Simulation summary

mBJ run on LuScO3 (P3m1, #156) finished: computed band gap = 5.10 eV
PBE+D3(BJ) run on PVSe4 (P-6m2) finished: computed band gap = 0.00 eV
HSE06@PBE run on CdCl2 (Pnnm, #58) finished: computed band gap = 3.90 eV; vs measured: CdCl2 (R-3m): band gap 6.4 eV (single crystal, near-normal-incidence reflectance)
DFT-LDA run on ordered Ge2.5Si1.5C (Cm, #8) finished: computed band gap = 0.00 eV
DFT-LDA run on CuBaH3 (Pm-3m, #221) finished: computed band gap = 0.00 eV
PBE+D3(BJ) run on Ga2TeSe (P-6m2), at 4 GPa finished: computed band gap = 0.23 eV; vs measured: GaTe0.5Se0.5 (alloy, monoclinic, C2/m): band gap 1.8 eV (nanostructure, photoluminescence)
DFT (PBE) run on Li3TaO4 (Pmn21), +0.5% uniaxial strain along [001] finished: computed band gap = 5.43 eV; vs measured: unstrained Li3TaO4 (alloy, Fm-3m): band gap 4.65 eV
AM05 run on ordered YGa0.5Al0.5N2 (Imma, #74), Imma ordered phase, 62% dissimilar pairs finished: computed band gap = 0.00 eV
DFT (r2SCAN) run on MgZn2O3 (Cmc2_1, #36) finished: computed band gap = 1.89 eV; vs measured: MgZn2O3 (alloy, P63mc): band gap 3.99 eV (film, optical transmission)
HSE06@PBE run on ordered Hf0.75Zr0.25S2 (C2/m, #12) finished: computed band gap = 1.68 eV
r²SCAN+rVV10 run on PtMoTe4 (P2/m, #10) finished: computed band gap = 0.00 eV
GLLB-SC run on BAlN2 (P3m1, #156) finished: computed band gap = 6.86 eV
HSE06@PBE run on LiBiO2 (P-6m2, #187) finished: computed band gap = 1.78 eV
DFT (PBEsol) run on ordered Hf0.25Ti0.75O2 (C2/m, #12), +1.5% equibiaxial strain in (100) finished: computed band gap = 1.89 eV
DFT (PBE) run on BiInTa2Se8 (P2) finished: computed band gap = 0.00 eV
DFT (PBE) run on Na2CaNI (P4/mmm), +3% uniaxial strain along [100], other dimensions held finished: computed band gap = 0.00 eV